Simulation summary

At the Boltzmann equation in r²SCAN+rVV10 level, Mo2SiSe2S4 [P-3m1] (temperature: 300) shows a mean κ_lat at room temperature obtained by solving the phonon Boltzmann equation with r2SCAN force constants of 37.56 W/m-K, a 300 K lattice thermal conductivity (LTC) in the lowest-κ direction from r2SCAN Boltzmann transport calculations of 1.22 W/m-K, a ratio of the largest to the smallest principal lattice thermal conductivity at room temperature in r2SCAN with van der Waals interactions of 45.8, a r2SCAN+vdW average phonon linewidth-to-frequency ratio at room temperature of 0.4 % and an off-diagonal fraction κOD/κL at room temperature (BTE, r2SCAN) of 0.29 %.
According to r²SCAN, AsB2P [P-4m2] has a calculated band gap of 1.28 eV.
At the HSE06 level, MoO6Rh2 [P4_2/mnm] shows a calculated lowest direct bandgap of 0.84 eV, a D_calc of 6.94 g/cm³ and an energy relative to competing phases of 8 meV atom⁻¹.
According to r²SCAN, Bi8Ni8O23 [Pmn21] has a net magnetization of 0.00 μB per atom.
At the linear response in r²SCAN level, NaPd2Te3 [R3m] shows a λ of 0.67.
According to HSE06, O5TiW [P-1] has a volume per atom of 11.2 Å³/atom.
At the r²SCAN level, the (110) surface of MoTc4Si3 [C2/m] shows a surface energy of 2.15 J/m^2.
According to derived from first-order quasi-harmonic phonons in HSE06 (with r²SCAN's k-mesh correction), N12P6SZn4 [I-43m] has a thermoelastic relaxation strength at room temperature (HSE06) of 2.12 parts per thousand.
At the r²SCAN level, As2Be3Li3P [Cmme] shows an enthalpy of formation of -0.61 eV/atom.
At the PBEsol level, Al4CuPt2 [R-3m] shows a D_calc of 8.85 g/cm³ and a total density of states (TDOS) at EF of 0.31 per eV per atom.
At the r²SCAN level, Ba2GeP4 [I-42d] (temperature: 300) shows a κL along c at room temperature (r2SCAN-BTE) of 1.44 W/m-K.
At the PBEsol level, Tc2Yb [P6_3/mmc] shows a D_calc of 11.77 g/cm³ and a total density of states (TDOS) at EF of 1.06 per eV per atom.
According to r²SCAN, Cu2O4W [R-3] has a D_calc of 6.49 g/cm³, an energy relative to competing phases of 124 meV atom⁻¹ and an atomization energy per atom of 5.29 eV/atom.
According to r²SCAN, Br2CsK7 [R-3m] has a calculated band gap of 0.00 eV.
According to r²SCAN+rVV10, SiP [P-3m1] has a calculated lowest direct bandgap of 2.16 eV. Experiment gives SiP (Cmc21) a band gap of 1.71 eV.
According to Boltzmann equation in r²SCAN+rVV10, BaGa3Ge15In5Sr3 [R3] (temperature: 300) has a r2SCAN+vdW average phonon linewidth-to-frequency ratio at room temperature of 8.7 %.
At the r²SCAN level, Pd5Te2 [C2/m] shows a D_calc of 10.67 g/cm³, an energy relative to competing phases of 32 meV atom⁻¹, an atomization energy per atom of 3.85 eV/atom and a total density of states (TDOS) at EF of 0.53 per eV per atom.
At the r²SCAN level, CaN2Sn [Fd-3m] (temperature: 300) shows a κL along c at room temperature (r2SCAN-BTE) of 12.98 W/m-K.
According to r²SCAN+U, Fe3MnO4 [P-1] has a D_calc of 5.69 g/cm³ and an energy relative to competing phases of 38 meV atom⁻¹.
At the r²SCAN level, the (11-21) surface of ZrCoIn [P-62m] shows a surface energy of 1.56 J/m^2.
At the r²SCAN+U level, CrF3O3RbV [P3] shows an enthalpy of formation of -2.71 eV/atom.
According to HSE06+D3, BaSe2 [Cmce] has a volume per atom of 32.6 Å³/atom. Experiment gives BaSe2 (C2/c) a volume of 33.10 Å³/atom (diffraction).
At the r²SCAN level, Cd2CuGaS4 [Cm] shows a D_calc of 4.62 g/cm³, an energy relative to competing phases of 74 meV atom⁻¹ and an atomization energy per atom of 3.27 eV/atom.
According to HSE06, O2ScSeY [P3m1] (temperature: 300) has a largest principal value of the lattice thermal conductivity tensor at room temperature (HSE06, phonon BTE) of 6.66 W/m-K, an isotopically pure mean κL at room temperature (HSE06, BTE) of 6.62 W/m-K, a 4-phonon scattering normalised by total scattering for heat-transporting modes at room temperature (phonon Boltzmann equation, HSE06 hybrid DFT) of 5.7 %, a MFP below which phonons contribute 50% of κ_lat at room temperature (HSE06, BTE) of 23.2 nm, a κph(300 K) along a from HSE06 Boltzmann transport calculations of 6.43 W/m-K and a lattice thermal conductivity κb at room temperature from HSE06 BTE calculations of 6.43 W/m-K.